formula, space group, system, functional, remark, result, measured
francium sodium silver sulfide (Fr4Na3AgS4), C2/m, -, HSE06, doubtful: it includes the strain energy of another functional's geometry, energy of mixing from FrAgS and FrNaS in the Cmcm structure -2.151 meV/atom, -
ytterbium magnesium germanide (YbMgGe), Pnma, "(100) slab, 3.6 Å film", r2SCAN, doubtful, ionization energy 2.42 eV, -
Ga2BP3, P3m1, "(11-20) slab, 5.4 Å film", r2SCAN, -, surface energy 0.85 J/m², -
Ba3SrCa2Mg2, Immm, -, PET-MAD-S 1.6 (machine-learned potential), -, volume 46.7 Å³ per atom, -
Ti3Rh2Pt2 intermetallic, C2/m, -, BLYP, doubtful: it includes the strain energy of another functional's geometry, formation energy -0.82 eV per atom, -
A-type Y2O3, P-3m1, "Cd substituting for Y, 1 in 18", r²SCAN+D3(BJ), -, net spin moment of the cell 0.992 μB; largest spin moment on one atom 0.138 μB, -
cadmium mercury oxide (Cd2HgO3), R-3m, -, HSE06, -, formation energy -0.80 eV per atom, -
CsReF6, R-3, -, PBEsol, -, lattice constant a 8.045 Å; lattice constant c 8.049 Å, "a = 7.853 Å (single crystal, 293 K, single-crystal XRD)"
Mg9GaSn2 intermetallic, P4/mmm, -, r²SCAN+D3(BJ)-ATM, -, density of states within about 0.4 eV of the Fermi level 0.356 states/eV per atom, -
In2Ga2SnO8, C2/m, "neutral O vacancy (next to 3 Ga and 1 In), 39-atom cell, from the pure elements", LDA, doubtful: it includes the strain energy of another functional's geometry, formation energy 4.40 eV, -
magnesium zinc tungsten nitride (MgZn2WN4), I-42m, "(100) slab, 7.0 Å film", N12, -, electron affinity 5.40 eV, -
Nb3WMo2, Cmmm, "(100) surface, 9.0 Å film", MACE-MPA-0 (machine-learned potential), "doubtful: the cells may differ in a second way, such as a distortion that only some of them made, so their differences needn't come from the stated change", surface energy 2.59 J/m², -
FePt2Au, R-3m, "(11-20) surface, 5.5 Å film", r2SCAN, -, magnetic moment 1.00 μB per atom, -
NaMg2AlS4, I-42m, -, DD-RSH-CAM, -, computed band gap 5.33 eV, -
Ta4Pd intermetallic, Fmmm, "(010) slab, 9.0 Å film", PBEsol, -, surface energy 2.48 J/m², -
Pt7Ge, Fm-3m, "neutral Ge vacancy, 32-atom cell", rMS-RPBEl, -, density of states within about 0.4 eV of the Fermi level 0.986 states/eV per atom, -
SrSnO3 (strontium stannate), Imma, "substitutional Ag impurity at the Sn site (Ag_Sn), 12.5% Ag", PBEsol, -, net spin moment of the cell 1 μB; largest spin moment on one atom 0.299 μB, -
Nb2MoGa2, P4/mbm, "(101) surface, 10.9 Å film", PBEsol, -, surface energy 2.54 J/m², -
NbMo5 intermetallic, C2/m, "(010) slab, 6.7 Å film", WC, doubtful, density of states within about 0.2 eV of the Fermi level 1.008 states/eV per atom, -
Hf3TiSe6Te2, P2/m, "I substituting for Te, 1 in 4", r2SCAN, -, density of states within about 0.4 eV of the Fermi level 0.344 states/eV per atom, -
V2O5 (vanadium pentoxide), Fdd2, "substitutional N impurity at the O site (N_O) (site 1 of 3), 10% N", MVS, -, net spin moment of the cell 1 μB; largest spin moment on one atom 0.598 μB, -
yttrium gallium arsenide (Y10Ga3As3), P-62m, "neutral As vacancy defect (Vac_As), 32-atom cell, from the pure elements", PBEsol, -, formation energy 4.30 eV, -
scandium cobalt boride (Sc2Co6B), Fm-3m, -, r2SCAN, -, density of states within about 0.4 eV of the Fermi level 0.969 states/eV per atom, -
Li2TeO4 (lithium tellurate), P4122, -, PBEsol, -, lattice constant a 6.053 Å; lattice constant c 8.335 Å; density 4.470 g/cm³; mean distance to the nearest neighbour 1.920 Å; mean distance from Te to its 6 nearest neighbours 1.963 Å, "a = 6.045, c = 8.29 Å (diffraction), density 4.48 g/cm³ (tetragonal, distorted inverse spinel, measured density)"